Simulation summary

HFeSe2 in Pnnm (-2% biaxial strain in the (001) plane) was studied in DFT (PBE), where its net moment equals 0.22 μB per atom. Within DFT-LDA, V4Co7Ge6 in Im-3m (remark: without LO-TO splitting) is found to have a top optical phonon of 352 cm⁻¹. wurtzite ZnSe was studied in MACE-MPA-0+D3(BJ) (machine-learned potential), where its volume equals 22.9 Å³ per atom. Experimentally, it has a volume of 22.39 Å³/atom (diffraction). PdCo$_3$Si$_4$ in Pm was studied in DFT (PBE), where its density of states within about 0.2 eV of the Fermi level equals 0.353 states/eV per atom.